DFT results

HSE06 gives CsYZnSe₃ (space group Cmcm) a calculated band-gap energy of 3.0 eV. Measurements on it find a band gap of 2.41 eV ((010) face, optical).

PBE gives CsSmCdSe3 (space group Cmcm) a mean atomic volume of 34 A^3/atom. In the lab, it shows a volume of 31.66 Å³/atom (153 K, diffraction).

r2SCAN+U+rVV10 gives BaCrO₃ (space group Cc) a net magnetic moment μ of 0.0 μ_B/atom.

HSE06 predicts that Sr₂SI₂ (space group P3̄m1) has a calculated direct gap Eg^dir of 4.49 eV.

r2SCAN predicts that CuFe₃O₅F (space group Pc) has a net magnetic moment μ of 0.0 μ_B/atom.

r2SCAN predicts that Mn₃AsSe₂ (space group R3m) has an E_f of -0.7 eV per atom.

r2SCAN gives V₄MnB₂P (space group I4/mcm) an E_f of -0.8 eV per atom.

r2SCAN+rVV10 gives CsAg₃Te₂ (space group P1̄) (no spin) a crystallographic density Dx of 6.70 g/cm3 and a cohesive energy per atom of 3.03 eV per atom.